crystal & space group & method & mean atomic volume [Å³ per atom] & observed \\
\hline
Hf2S & P63/mmc & r²SCAN & 19.3 & - \\
KNbS$_{2}$ & R3m & r²SCAN & 20.1 & KNbS2 (P63/mmc): volume 19.65 Å³/atom (diffraction) \\
TiMnCo4Ge2 & I41/amd & r²SCAN & 11.9 & - \\
CuHg$_{2}$GaSe$_{4}$ & I$\bar{4}$2m & HSE06 & 25.6 & - \\
Ti5O3N4 & C2/m & PBEsol & 10.3 & - \\
NaAlTe2 & P-1 & r²SCAN & 32.7 & - \\
BaB$_{4}$O$_{7}$ (barium tetraborate) & Pmn2$_{1}$ & r²SCAN & 8.9 & - \\
ZnTeSeO$_{5}$ & Cc & r2SCAN+rVV10 & 13.5 & - \\